Calculations on FeSi-type AlPt with PBEsol + SOC yield a Drude plasma energy of 2.5 eV, a root-mean-square Fermi velocity of 0.45 ×10⁶ m/s, an electron–phonon coupling-weighted log-average phonon energy ħω_log of 16 meV, a coupling-weighted RMS phonon energy of 23 meV, an Eliashberg function moment 2∫ω α²F(ω) dω of 88 meV² and a phonon energy at which the cumulative electron-phonon coupling λ(ω) reaches half its total of 13 meV. Calculations on ZnPdSc (Cmcm, No. 63) with r2SCAN yield a Drude plasma energy of 4.9 eV, a root-mean-square Fermi velocity of 0.55 ×10⁶ m/s, a total DOS at the Fermi level (both spins) of 0.51 per eV per atom, an EPC constant λ of 0.35, a λ_tr of 0.35 and a phonon energy at which the cumulative transport electron-phonon coupling reaches half its total of 14 meV. With r2SCAN, we obtain for RuV5Si2 (P-4m2, No. 115) a plasma energy ħω_p along a of 2.8 eV and an ω_p (E ∥ c) of 3.4 eV. Calculations on AlB2 (P6/mmm, No. 191) with r2SCAN yield a Drude plasma energy of 9.2 eV, a root-mean-square Fermi velocity of 1.53 ×10⁶ m/s, an electron–phonon coupling-weighted log-average phonon energy ħω_log of 47 meV, a coupling-weighted RMS phonon energy of 58 meV, an Eliashberg function moment 2∫ω α²F(ω) dω of 1600 meV² and a phonon energy at which the cumulative electron-phonon coupling λ(ω) reaches half its total of 53 meV. With r2SCAN, we obtain for LaRhGe2 (Cmcm) a plasma energy ħω_p along a of 5.1 eV, an ω_p (E ∥ b) of 2.6 eV and an ω_p (E ∥ c) of 5.6 eV. With r2SCAN, we obtain for Sc2O (I41/amd, No. 141) a plasma energy ħω_p along a of 2.3 eV and an ω_p (E ∥ c) of 3.1 eV. Calculations on Nb2C (P-3m1, No. 164) with r2SCAN yield a Drude plasma energy of 3.1 eV, a root-mean-square Fermi velocity of 0.47 ×10⁶ m/s, an electron–phonon coupling-weighted log-average phonon energy ħω_log of 22 meV, a coupling-weighted RMS phonon energy of 34 meV, an Eliashberg function moment 2∫ω α²F(ω) dω of 240 meV² and a phonon energy at which the cumulative electron-phonon coupling λ(ω) reaches half its total of 22 meV. Calculations on La8As3SeS4 (R-3m, No. 166) with r2SCAN yield a Drude plasma energy of 3.8 eV, a root-mean-square Fermi velocity of 0.59 ×10⁶ m/s, an electron–phonon coupling-weighted log-average phonon energy ħω_log of 15 meV, a coupling-weighted RMS phonon energy of 18 meV, an Eliashberg function moment 2∫ω α²F(ω) dω of 93 meV² and a phonon energy at which the cumulative electron-phonon coupling λ(ω) reaches half its total of 14 meV. Calculations on Al3Ru2 (I4/mmm, No. 139) with r2SCAN yield a Drude plasma energy of 4.4 eV, a root-mean-square Fermi velocity of 0.66 ×10⁶ m/s, an electron–phonon coupling-weighted log-average phonon energy ħω_log of 25 meV, a coupling-weighted RMS phonon energy of 30 meV, an Eliashberg function moment 2∫ω α²F(ω) dω of 150 meV² and a phonon energy at which the cumulative electron-phonon coupling λ(ω) reaches half its total of 23 meV. With r2SCAN, we obtain for IrPdB (Fdd2) a plasma energy ħω_p along a of 3.7 eV, an ω_p (E ∥ b) of 2.7 eV and an ω_p (E ∥ c) of 3.5 eV. Calculations on IrSrGe3 (I4mm, No. 107) with PBEsol + SOC yield a Drude plasma energy of 3.9 eV, a root-mean-square Fermi velocity of 0.59 ×10⁶ m/s, a total DOS at the Fermi level (both spins) of 0.33 per eV per atom, an EPC constant λ of 0.40, a λ_tr of 0.38 and a phonon energy at which the cumulative transport electron-phonon coupling reaches half its total of 14 meV. With r2SCAN, we obtain for ZrP2 (Pnma, No. 62) a Drude plasma energy of 2.3 eV, a root-mean-square Fermi velocity of 0.53 ×10⁶ m/s, a total DOS at the Fermi level (both spins) of 0.12 per eV per atom, a λ_tr of 0.18, a phonon energy at which the cumulative transport electron-phonon coupling reaches half its total of 30 meV and an energy below which phonons contribute half of the electrical resistivity at 77 K of 18 meV. Calculations on BiIn2Te (R-3m, No. 166) with PBEsol + SOC yield a plasma energy ħω_p along a of 5.4 eV and an ω_p (E ∥ c) of 6.0 eV. With PBEsol + SOC, we obtain for Cu2Pt3Ba (P6/mmm, No. 191) a Drude plasma energy of 3.0 eV, a root-mean-square Fermi velocity of 0.36 ×10⁶ m/s, a total DOS at the Fermi level (both spins) of 0.47 per eV per atom, an EPC constant λ of 0.24, a λ_tr of 0.26 and a phonon energy at which the cumulative transport electron-phonon coupling reaches half its total of 11 meV. With PBEsol + SOC, we obtain for Zr5Hf (P6/mmm, No. 191) a plasma energy ħω_p along a of 3.9 eV and an ω_p (E ∥ c) of 4.0 eV. Calculations on PtTe2 (P-3m1) with r2SCAN yield a plasma energy ħω_p along a of 3.5 eV and an ω_p (E ∥ c) of 3.6 eV. Experiment gives it a plasma energy of 3.43 eV (in the basal plane, 10 K, Drude-Lorentz fit to infrared conductivity).